First-principles data

When InGaN2 (P-4m2) is calculated with PBE, the average volume per atom is 14.0 Å3/atom.
When Ni3PtCo3Fe (No. 115) is calculated with EAM (force field), the average volume per atom is 11.3 Å3/atom.
Experimentally, NbC (Fm-3m) has a volume of 11.16 Å³/atom (diffraction). We ran PBE on NbC (No. 194) and found that its average volume per atom is 11.9 Å3/atom.
We ran MACE-MPA-0 (machine-learned potential) on CuZn3O4 (P3m1) and found that its average volume per atom is 12.3 Å3/atom.
When ordered CdS0.5Se0.5 (No. 123) is calculated with r2SCAN, the average volume per atom is 21.8 Å3/atom.
We ran GFN1-xTB (tight binding) on ordered WS0.75SeTe0.25 (No. 8) (-1.6% [010] uniaxial strain) and found that its average volume per atom is 17.9 Å3/atom.
When ordered Hf0.5Ti0.5WO4 (No. 6) (at a pressure of 8 GPa) is calculated with MACE-MPA-0 (machine-learned potential) (remark: doubtful: it relaxed to a cell whose proportions differ from the given one's by over 8%), the average volume per atom is 11.6 Å3/atom.
We ran r2SCAN on NaCa2V3O10 (P4/mmm) and found that its average volume per atom is 11.9 Å3/atom.
When Al3NiCo (No. 160) ((0001) plane strained biaxially by -3%) is calculated with PBEsol, the average volume per atom is 12.9 Å3/atom.
Measurements on SnO (P4/nmm) find a volume of 17.48 Å³/atom (diffraction). We ran rev-vdW-DF2 on alpha-SnO (No. 129) and found that its average volume per atom is 17.9 Å3/atom.
As measured, unstrained Ni5La (P6/mmm) has a volume of 14.46 Å³/atom (diffraction). When CaCu5-type Ni5La (No. 191) ((0001) plane strained biaxially by -0.8%) is calculated with PBEsol, the average volume per atom is 13.5 Å3/atom.
We ran PBEsol on SnTi2Pb3O9 (No. 6) ((001) plane strained biaxially by +1%) and found that its average volume per atom is 13.1 Å3/atom.
When TaRbCs2O8 (No. 121) is calculated with LDA, the average volume per atom is 16.6 Å3/atom.
When WMo (Cmmm) (-3% biaxial strain in the (100) plane) is calculated with EAM (force field), the average volume per atom is 15.2 Å3/atom.
We ran WC on InAg2Au (No. 225) (at a pressure of 3 GPa) and found that its average volume per atom is 17.5 Å3/atom.
When ordered Mg0.5Zn0.5O (No. 65) ((001) plane strained biaxially by -0.8%) is calculated with vdW-DF-cx+U, the average volume per atom is 12.0 Å3/atom.
We ran PBEsol on VNb2N3 (No. 12) and found that its average volume per atom is 9.8 Å3/atom.
When BaNa4S2I2 (No. 123) is calculated with PBE, the average volume per atom is 35.2 Å3/atom.
We ran PBE on ordered ZnS0.5Se0.5 (No. 156) (P3m1 configuration, 38% heteroatomic pairs) and found that its average volume per atom is 21.9 Å3/atom.
Experimentally, CsCl (Fm-3m) at ambient pressure has a volume of 43.24 Å³/atom (diffraction). We ran PET-MAD-S 1.6+D3(BJ) (machine-learned potential) on rock-salt CsCl (No. 225) (at a pressure of 1 GPa) and found that its average volume per atom is 39.4 Å3/atom.
We ran GFN1-xTB (tight binding) on AlB3As2P2 (No. 25) and found that its average volume per atom is 17.4 Å3/atom.
We ran MACE-MPA-0 (machine-learned potential) on Ti2HfC3 (No. 164) and found that its average volume per atom is 11.0 Å3/atom.
We ran PBE on GaCsOSe (No. 25) (at a pressure of 4 GPa) and found that its average volume per atom is 24.4 Å3/atom.
We ran SevenNet-l3i5 (machine-learned potential) on Fe7Mn (No. 65) ((010) plane strained biaxially by +1%) and found that its average volume per atom is 11.5 Å3/atom.
We ran PET-OMAD-S (machine-learned potential) on InSc5N6 (No. 12) and found that its average volume per atom is 11.4 Å3/atom.
We ran PET-MAD-S 1.6 (machine-learned potential) on B2AlP2As (No. 156) (+2.4% [0001] uniaxial strain) and found that its average volume per atom is 15.3 Å3/atom.
When CuGeO2 (No. 129) is calculated with rev-vdW-DF2, the average volume per atom is 13.4 Å3/atom.
When TaWC2 (R-3m) (+1.2% uniaxial strain along [1-100]) is calculated with MACE-MPA-0 (machine-learned potential), the average volume per atom is 10.8 Å3/atom.
In the lab, unstrained Sb2Se2Te (R3m) shows a volume of 28.79 Å³/atom (diffraction). When Sb2Se2Te (R-3m) (+3% biaxial strain in the (0001) plane) is calculated with PBE+D3, the average volume per atom is 30.2 Å3/atom.
We ran PBEsol on Fe6CoMn (No. 25) (at a pressure of 16 GPa) and found that its average volume per atom is 9.5 Å3/atom.
We ran revPBE on Ti4NbZr3Si8 (No. 25) and found that its average volume per atom is 16.4 Å3/atom.
We ran GFN1-xTB (tight binding) on PbCdW6Se6 (No. 174) and found that its average volume per atom is 20.9 Å3/atom.